Formula; Symmetry; Case; Method; Remark; Volume [Å³/atom]; observed
BiNiO₃; Pm3̄m, No. 221; -; r2SCAN; -; 10.8; -
Sc₅Co₄Ga; P4/mmm, No. 123; -; vdW-DF2; -; 16.9; -
Hf₄Mn; Ibam, No. 72; -; PBEsol; -; 19.5; -
TaSn₃SSe₇; P3m1, No. 156; +0.5% biaxial strain in the (0001) plane; r²SCAN+D3(BJ); -; 25.0; -
Ti₃Ru₂Ir; I4/mmm, No. 139; I4/mmm order with 56% unlike pairs; PBEsol; -; 14.2; -
Mn2Pd3Ge; P-3m1; at 6 GPa; HSE06; -; 14.6; -
Ni₄CuAl₃; Pmmm, No. 47; -; PBEsol; doubtful: it relaxed to a cell whose proportions differ from the given one's by over 8%; 11.5; -
WMo2S2Se4; Cm; -1.2% biaxial strain in the (001) plane; rev-vdW-DF2; -; 19.4; -
Pt₄RhCu₅; C2/m, No. 12; -; r2SCAN; -; 13.4; -
Ag₂CuIn; P3m1, No. 156; at 4 GPa; PBEsol; -; 16.3; -
FeCo2Pt5Ni2; P2/m; -; HSE06; -; 14.0; -
NaCuSe; P6₃/mmc, No. 194; -; r2SCAN; -; 19.8; NaCuSe (P4/nmm): volume 19.11 Å³/atom (diffraction)
SbPSe₄; P1̄, No. 2; -; r²SCAN+D3(BJ); -; 27.9; -
PtAuAg10; Cm; +1.6% uniaxial strain along [010]; PBEsol; -; 16.6; -
Ga₆AlBN₄As₄; P1, No. 1; -; PET-OMat-S+D3(BJ) (machine-learned potential); -; 15.6; -
cubic PbZrO₃; Pm3̄m, No. 221; -; AFQMC; -; 14.2; PbZrO3 (Pbam): volume 14.27 Å³/atom (100 K, diffraction)
Ag3AsO4; P-43n; -1% biaxial strain in the (001) plane; PBEsol; -; 14.1; unstrained Ag3AsO4 (P-43n): volume 14.31 Å³/atom (diffraction)
LaNbS₄; I4₁/a, No. 88; -; SevenNet-0 (machine-learned potential); -; 24.8; -
Sr2CuF6; Cmce; -0.5% uniaxial strain along [100]; PET-OMat-S (machine-learned potential); -; 15.5; unstrained Sr2CuF6 (Cmce): volume 14.88 Å³/atom (diffraction)
Ga₃Al₂N₄Sb; Cm, No. 8; -; PBEsol; -; 13.3; -
CuGaF₄; P4̄3m, No. 215; at 4 GPa; r2SCAN; doubtful; 13.7; -
Ge2Si5C; P3m1; -; PET-MAD-S 1.6 (machine-learned potential); -; 18.1; -
NiAuCu₂In₈; I4/mmm, No. 139; -; HSE06; -; 21.4; -
CBrF₃; Cmc2₁, No. 36; -; HSE06+D3; -; 18.7; CBrF3 (P21/c): volume 17.63 Å³/atom (2 K, diffraction)